First-principles data

orthorhombic BiO(IO3) (Pca2_1) / r2SCAN / lattice constant a 5.662 Å / lattice parameter b 11.128 Å / c 5.741 Å [measured: a = 5.658, b = 11.039, c = 5.748 Å (296 K, diffraction, on the paper's own axes)]
Ba2BiInS5 (Cmc21) / r²SCAN+D4 / formation enthalpy -1.5 eV atom⁻¹
rocksalt BaO, using the r²SCAN-relaxed structure / QSGW with the vertex / calculated direct band gap 4.71 eV [measured: smallest direct gap 3.98 eV (NaCl type, single crystal, 2 K, direct gap at X point)]
L12 ScPt3 / LAK / net magnetic moment μ 0.1 μB/atom